DFT results

With DFT (PBE), we obtain for Ge2ZrSiO6 [Amm2] a formation energy from the elements of -2.15 eV/atom.
With DFT (PBE), we obtain for GaInAs2 [No. 26] a formation energy from the elements of -0.27 eV/atom.
With DFT (PBE), we obtain for ReSc2O5 [No. 85] (remark: doubtful: it includes the strain energy of another functional's geometry) a formation energy from the elements of -2.65 eV/atom.
With DFT (LDA), we obtain for Bi2Li3PS6 [No. 164] (remark: doubtful: it includes the strain energy of another functional's geometry) a formation energy from the elements of -0.73 eV/atom.
With DFT (PBEsol), we obtain for HfTi8 [Amm2] a formation energy from the elements of 0.02 eV/atom.
With DFT (PBEsol), we obtain for In3GaAs4 [R3m] (remark: doubtful: it includes the strain energy of another functional's geometry) a formation energy from the elements of -0.19 eV/atom.
With DFT (PBE), we obtain for silica [No. 5] (remark: doubtful: it includes the strain energy of another functional's geometry) a formation energy from the elements of -2.63 eV/atom. Experimentally, SiO2 (cristobalite) has a formation enthalpy of -909.5 kJ/mol (298 K, marked uncertain).
Calculations on VCrP2 [No. 44] with MACE-MPA-0 (machine-learned potential) yield a formation energy from the elements of -0.62 eV/atom.
With PBE+U, we obtain for Ba4NbV6O16 [I-43m] a formation energy from the elements of -2.76 eV/atom.
Calculations on Hf2BiKS6 [No. 123] with MACE-MPA-0 (machine-learned potential) yield a formation energy from the elements of -1.03 eV/atom.
Calculations on WCdPb2O6 [No. 44] with LAK (remark: doubtful: it includes the strain energy of another functional's geometry) yield a formation energy from the elements of -1.86 eV/atom.
With DFT (PBE), we obtain for VRuSi [F-43m] a formation energy from the elements of -0.25 eV/atom.
With SevenNet-l3i5 (machine-learned potential), we obtain for Ni2IrCoSi4 [No. 6] a formation energy from the elements of -0.58 eV/atom.
With DFT (PBE), we obtain for MoTa2N3 [No. 187] (remark: doubtful: it includes the strain energy of another functional's geometry) a formation energy from the elements of -0.82 eV/atom.
With optB88-vdW, we obtain for titanium orthosilicate [No. 216] a formation energy from the elements of -2.98 eV/atom.
With DFT (PBEsol), we obtain for NbVCP [No. 187] a formation energy from the elements of -0.82 eV/atom.
With DFT (PBEsol), we obtain for Al2Ti4CN [No. 164] a formation energy from the elements of -1.03 eV/atom.
Calculations on GaInTe2 [No. 164] with PET-OMat-S+D3(BJ) (machine-learned potential) yield a formation energy from the elements of -0.28 eV/atom.
With DFT (PBE), we obtain for Zr3HfN4 [No. 221] (remark: doubtful: it includes the strain energy of another functional's geometry) a formation energy from the elements of -1.74 eV/atom.
Calculations on FeMn2Bi3O9 [No. 12] with PBE+U yield a formation energy from the elements of -1.73 eV/atom.
Calculations on W2TaN3 [No. 187] with DFT (LDA) yield a formation energy from the elements of -0.85 eV/atom.
Calculations on InCu2 [No. 38] with PBE+D3(BJ) (remark: doubtful: it includes the strain energy of another functional's geometry) yield a formation energy from the elements of 0.12 eV/atom. In experiments on InCu2 (η, P63/mmc), the formation enthalpy is -24 kJ/mol.
With DFT (PBEsol), we obtain for ScInAlN3 [P-3m1] (remark: doubtful: it includes the strain energy of another functional's geometry) a formation energy from the elements of -1.02 eV/atom.
Calculations on delta-SnAu [No. 194] with PBE+D3(BJ) yield a formation energy from the elements of -0.18 eV/atom. As measured, SnAu (P63/mmc) has a formation enthalpy of -30.5 kJ/mol (at 273 K, by metal solution calorimetry).